Calculated properties

Crystal	Space group	System	Method	Remark	Result	measured
TaCo₃	Pmmn	-	DFT-PBEsol	-	mean atomic volume 11.7 Å³/atom	TaCo3 (Pm-3m): volume = 12.36 Å³/atom (diffraction)
Ba₂AuAg₃Ge₄	P4̄m2	-	BEEF-vdW	-	density of states within about 0.2 eV of the Fermi energy 0.538 states/eV per atom	-
Sc₂In₂Al₃Sb₇	Cm	-	DFT (LDA)	doubtful: it includes the strain energy of another functional's geometry	E_f -0.20 eV atom⁻¹	-
TiAg	R3̄m	-	DFT-PBEsol	-	theoretical density 7.851 g/cm³; ⟨dNN⟩ 2.807 angstrom; unit-cell parameter a 2.807 angstrom; lattice parameter c 14.48 angstrom; smallest separation between any silver atom and another atom 2.807 angstrom	-
Sb2Se2Te	R-3m	-2% uniaxial strain along [0001]	r²SCAN+D4	-	strain-induced change in total energy 1.149 meV atom⁻¹; tension-positive uniaxial stress -0.605 GPa	-
Ni₂Al₃	I4/mmm	under uniaxial strain of +2.4% in the [100] direction	N12	-	mean atomic volume 12.3 Å³/atom	-
CsSnBiBr₆	P3̄1m	-	r²SCANh	-	calculated E_gap 0.56 eV	-
Y₂ScAlO₆	R3̄	-	DFT-r2SCAN	-	mean atomic volume 11.3 Å³/atom	-
LiLa₂CuO₂S₂	P4̄m2	-	vdW-DF-C09	-	mean atomic volume 16.7 Å³/atom	-
NbMnPd₆	P4/mmm	-	DFT-PBEsol	-	mean atomic volume 14.7 Å³/atom	-
CrV₂ZnN	P4/mmm	-	DFT-PBEsol	-	mean atomic volume 11.4 Å³/atom	-
Nb2MoRu4Ag	P4/mmm	-	MACE-MPA-0 (machine-learned potential)	doubtful: it relaxed to a cell whose proportions differ from the given one's by over 8%	incompressibility 242 GPa	-
Cd₄BeS₅	R3m	-	PET-MAD-S 1.6 (machine-learned potential)	-	E_f -0.82 eV atom⁻¹	-
AgCu	P4/mmm	under uniaxial strain of +1% in the [100] direction	DFT-HSE06	doubtful	Fermi-surface average of vF 15.34 10⁵ m/s	-
Lu6Se5	C2/m	+1.6% biaxial strain in the (001) plane, other dimensions held	DFT-PBEsol	-	density of states within about 0.4 eV of the Fermi energy 0.541 states/eV per atom; strain-induced change in total energy 6.233 meV atom⁻¹; average in-plane stress (σxx + σyy)/2 (tensile > 0) 2.712 GPa	-
Fe2V2O7	C2/c	-	DFT-PBEsol	-	E_f -1.91 eV atom⁻¹	-
TiAlRu	Pmma	-	SCAN+rVV10	-	density of states within about 0.4 eV of the Fermi energy 0.607 states/eV per atom	-
CGe₂Si₅	Pmm2	-	DFT (LDA)	-	mean atomic volume 17.5 Å³/atom	-
Ru₄IrCo	P3m1	under uniaxial strain of -2.4% in the [112̄0] direction, other dimensions fixed	BEEF-vdW	-	density of states within about 0.2 eV of the Fermi energy 0.962 states/eV per atom; spin polarization around the Fermi energy -2.01 %; maximum spin magnetic moment on a single atom 1.442 Bohr magnetons; strain-induced change in total energy 14.25 meV atom⁻¹; tension-positive uniaxial stress -14.14 GPa	-
HfZrAg	I4mm	-	PET-MAD-S 1.6 (machine-learned potential)	-	Debye temperature from elastic constants 260.5 K	-
Mg₂Ga₂O₂Se₃	P3̄m1	-	optPBE-vdW	-	incompressibility 40 GPa	-
CuGeAsSe	R3m	-	MACE-MPA-0 (machine-learned potential)	-	G_VRH 21.20 GPa; Young's modulus (Voigt–Reuss–Hill average) 56.43 GPa; c11 86.46 GPa; c12 46.03 GPa; c13 33.57 GPa; c33 101.3 GPa	-
HgPbS2	P-4m2	-	DFT-HSE06	doubtful	hole eff. mass (directional harmonic avg.) 0.858 m_e	-
FeN	F-43m	on the lattice of ZnN	DFT-PBEsol	-	c44 68.78 GPa; maximum spin magnetic moment on a single atom 0.000 Bohr magnetons; polycrystalline Poisson's ratio ν (Hill average) 0.196; isotropic aggregate VP 5.891 km s⁻¹; aggregate shear-wave velocity VS 3.623 km s⁻¹; Debye temperature from elastic constants 526.8 K	-